First-principles data

Calculations on BiIn$_{2}$Sb (space group P2$_{1}$/m) (-0.75% (100) biaxial strain) with DFT (r2SCAN) (remark: doubtful: it relaxed to a cell whose proportions differ from the given one's by over 8%) yield a volume of 30.9 Å³ per atom.

With AM05, we obtain for cubic Ba2BiTaO6 (space group Fm-3m) a volume of 15.8 Å³ per atom.

With PET-OMAD-S (machine-learned potential), we obtain for Ag$_{2}$Ni$_{4}$Mg$_{5}$Li$_{7}$ (space group Cm) (-1% (001) biaxial strain) a volume of 14.6 Å³ per atom.

With DFT (r2SCAN), we obtain for Ga$_{2}$In$_{2}$STe$_{5}$ (space group Cm) (+3% (100) biaxial strain) a volume of 34.6 Å³ per atom.

Calculations on Bi$_{4}$PbSnBe$_{2}$ (space group I$\bar{4}$) with DFT-PBEsol yield a volume of 30.8 Å³ per atom.

With HSEsol, we obtain for Ni$_{2}$MoW$_{5}$ (space group P$\bar{4}$m2) a volume of 14.2 Å³ per atom.

Calculations on Cu$_{2}$Mg$_{2}$CsAs$_{3}$ (space group Pmmm) (under 1 GPa pressure) with DFT (r2SCAN) yield a volume of 22.8 Å³ per atom.

With DFT (r2SCAN), we obtain for Al$_{4}$CuNi$_{2}$ (space group I4/mmm) a volume of 13.3 Å³ per atom.

With DFT-PBEsol, we obtain for TiNb2Si2 (space group P4/mbm) a volume of 15.3 Å³ per atom.

With DFT-PBEsol, we obtain for VNa$_{3}$Te$_{4}$ (space group R3m) (under 1.5 GPa pressure) a volume of 27.5 Å³ per atom.

With DFT-PBEsol, we obtain for Cs$_{2}$H$_{2}$Te (space group C2/c) (+1% (010) biaxial strain) a volume of 33.9 Å³ per atom.

Calculations on SbSBr (space group P3m1) with MACE-MPA-0+D3(BJ) (machine-learned potential) yield a volume of 28.3 Å³ per atom. Measurements on SbSBr (Pnma) find a volume of 26.75 Å³/atom (diffraction).

Calculations on Ni$_{3}$CoY$_{2}$Si$_{4}$ (space group P$\bar{4}$m2) (+1% (100) biaxial strain) with PET-OMat-S (machine-learned potential) yield a volume of 14.9 Å³ per atom.

With hybrid DFT (HSE06), we obtain for K2Au2SnTe4 (space group C222) a volume of 33.6 Å³ per atom.

With DFT (r2SCAN), we obtain for Pd$_{2}$GdSi$_{2}$ (space group I4/mmm) (-3% axial strain in the [001] direction) a volume of 17.1 Å³ per atom.

With mBEEF, we obtain for Bi$_{2}$SnTi$_{6}$ (space group P$\bar{6}$2m) a volume of 19.6 Å³ per atom.